Computed values

[LDA] cobalt phosphosulfide (CoPS) (Pmn2_1) (remark: doubtful: it includes the strain energy of another functional's geometry): E_f = -0.77 eV atom⁻¹
[PBEsol] CaAu4Al8Si (P4mm), neutral Au on the Al site (AuAl) (site 1 of 4), 28-atom cell, from the pure elements: E_f = -0.22 eV
[vdW-DF2] iron dinitride (FeN2) (Pnnm), Ni substituting for Fe (NiFe), 1 in 8: D(E) averaged from about 0.4 eV below to about 0.4 eV above EF = 0.911 states/eV per atom
[HSE06] Sc2CSe (R3m), (11-20) slab, 5.6 Å film: surface formation energy = 0.79 J/m2
[PET-OMAD-S (machine-learned potential)] Sr2OsH6 (Fm-3m): volume per atom = 11.9 A^3/atom
[HSEsol] CuFeCl3Br (P1), neutral missing Br atom (VBr), 24-atom cell (remark: doubtful): calculated maximum gap around the Fermi energy = 1.043 eV
[r2SCAN] cotunnite (lead chloride): volume per atom = 27.1 A^3/atom; vs lab value: volume = 25.91 Å³/atom (diffraction)
[HSE12] MnHfSb2 (P-3m1), (10-10) surface, 3.4 Å film: calculated bandgap = 0.00 eV
[HSE06] Mo6CoPt (P4/mmm), neutral Co-on-Mo antisite (next to 2 Co, 8 Mo and 2 Pt), 32-atom cell: D(E) averaged from about 0.4 eV below to about 0.4 eV above EF = 0.724 states/eV per atom
[HSE06] Ca2YAu2AgIn3 (Amm2): calculated bandgap = 0.00 eV
[HSE06] CoAl5 (P-3m1), (10-10) slab, 7.3 Å film: D(E) averaged from about 0.2 eV below to about 0.2 eV above EF = 0.317 states/eV per atom, highest spin magnetic moment among all atomic sites = 1.777 μB
[BEEF-vdW] Rb2NaMgF6 (I4/mmm): D(E) averaged from about 0.4 eV below to about 0.4 eV above EF = 1.472 states/eV per atom
[BEEF-vdW] ZrTaCo3Ni (R3m) (remark: doubtful: the average over energy may be far from the value at the Fermi level itself, and can even change the other way): D(E) averaged from about 0.4 eV below to about 0.4 eV above EF = 1.366 states/eV per atom
[PBEsol] Mg3Y2Sc (P4/mmm), (110) slab, 7.8 Å film: WF = 3.68 eV
[r2SCAN] PbBi3Fe3TiO12 (P1), neutral missing O atom (VO) (site 10 of 12), 40-atom cell (remark: not the ground state): largest displacement magnitude among host-lattice atoms = 0.345 Å
[PBEsol] CaMgRu2O6 (P312) (remark: not the ground state): volume per atom = 12.0 A^3/atom